First-principles data

L12 Ni3Si was studied in revPBE, where its bulk modulus B0 equals 203 GPa. Bi6Cu3S10I [Pnma] was studied in r2SCAN+rVV10, where its E_form equals -0.4 eV atom⁻¹. Within LDA, scheelite-type HfGeO4 is found to have an E_form of -3.0 eV atom⁻¹. Within evGW0, rock salt RbI (on the r2SCAN+rVV10 structure) is found to have a computed VBM–CBM gap of 6.8 eV. Experiment gives it a band gap of 6.1 eV (rocksalt). Within HSEsol, CrCl2 [Pnnm, no. 58] (remark: in its own antiferromagnetic order) is found to have a total magnetic moment per atom of 0.0 μB/atom. D8m Mo5Si3 was studied in vdW-DF-cx, where its volume per atom equals 14 Å³ per atom. In the lab, it shows a volume of 14.17 Å³/atom (diffraction). Ni3TeO6 [R3, no. 146] was studied in r2SCAN, where its E_form equals -1.2 eV atom⁻¹. Measurements on it find a formation enthalpy of -1265 kJ/mol (powder, 298 K, transpiration vapour pressure). β-GeS2 [P21/c, no. 14] was studied in HSEsol, where its computed minimum direct energy gap equals 3.46 eV. Within DD-RSH-CAM, KSi2P3 [C2/c, no. 15] (on the r2SCAN structure) is found to have a computed minimum direct energy gap of 2.00 eV. Within PBEsol, ZrSe3 [P21/m, no. 11] (on the r2SCAN+rVV10 structure) (remark: on the structure from r²SCAN+rVV10, of the electrons alone, at long wavelengths) is found to have a RI of 3.35 and a refractive index anisotropy (Δn) of 0.990. cubic CdF2 (on the r2SCAN structure) was studied in r2SCAN with independent particles and G0W0's gap, at 589 nm, where its RI equals 1.56 and its refractive index anisotropy (Δn) equals 0.000. Experiment gives it a refractive index of 1.55 (at 589 nm). FeCr2O4 [Fd-3m, no. 227] was studied in PBEsol, where its bulk modulus B0 equals 196 GPa. In experiments on it, the bulk modulus is 197 GPa (chromite). Within HSEsol, CsGeB3O7 [Pna21, no. 33] is found to have an E_form of -2.4 eV atom⁻¹. GdPd [Cmcm, no. 63] was studied in B3LYP, where its local spin moment on Gd equals 7.08 μB. YAl2 [Fd-3m, no. 227] was studied in PET-MAD (a learned potential that was trained on r2SCAN), at its own relaxed structure and not DFT's, where its E_form equals -0.6 eV atom⁻¹. Experimentally, it has a formation enthalpy of -160.4 kJ/mol (Calvet calorimetry). Within PBEsol, AlB2-type LuB2 is found to have a cell length a of 3.213 Å and a lattice parameter c of 3.661 Å. Measurements on it find a = 3.246, c = 3.704 Å (hexagonal).